1. CaCdBr₄ in P2/m, no. 10, freestanding sheet, 1-layer-thick film: LDA electron affinity 4.31 eV
2. SiSn(110) surface in F4̄3m, no. 216, H-passivated thin film, t = 8.6 Å: RPBE electron affinity 3.17 eV
3. NaLiC2 in Imm2, (100) surface, 6.1 Å film: PBE electron affinity 1.67 eV
4. CdZnTe2, (110) film, about 9 Å thick, with S for the outermost Te: HSE06@PBE electron affinity 4.17 eV
5. rock-salt NaBr(110) surface, 8.4 Å thick film: PBEsol electron affinity 2.34 eV; vs experiment: NaBr (Fm-3m): electron affinity = 0.4 eV (experimental parameter quoted from the review by Poole et al.)
6. CsAg₃S₂(100) surface in C2/m, no. 12, 14.6 Å thick film: LDA electron affinity 3.70 eV
7. α-TeO₂(001) surface in P4₁2₁2, no. 92, 7.4 Å thick film: PBE electron affinity 2.40 eV
8. W₂MoTe₂SSe₃, freestanding sheet: PBE (remark: doubtful) electron affinity 3.55 eV
9. SnGe₂O₆(001) surface in C2/c, no. 15, 5.3 Å thick film: HSE06@PBE electron affinity 5.42 eV
10. AgTaO3 in R-3c, (11-20) surface, 11.0 Å film: PBEsol electron affinity 3.82 eV
11. Sc₂Te₃ in R3̄m, no. 166, freestanding sheet, 2-layer slab: LAK electron affinity 4.72 eV
12. GeSiO₄(010) surface in Cmmm, no. 65, 9.2 Å thick film: PBEsol electron affinity 5.48 eV
13. GaBO₂S(010) surface in Ima2, no. 46, 18.0 Å thick film: HSE06@PBE electron affinity 4.72 eV
14. scheelite-type ThGeO₄(001) surface, 11.5 Å thick film: r2SCAN electron affinity 2.51 eV
15. zinc-blende InSb(110) surface in F4̄3m, no. 216, 7.0 Å thick film: PBE electron affinity 4.26 eV; vs experiment: electron affinity = 4.59 eV (single crystal, (110) face, photoelectric threshold minus gap)
16. Al₂InGa₃Sb₆(101̄0) surface in P31m, no. 157, 19.7 Å thick film: r2SCAN electron affinity 3.93 eV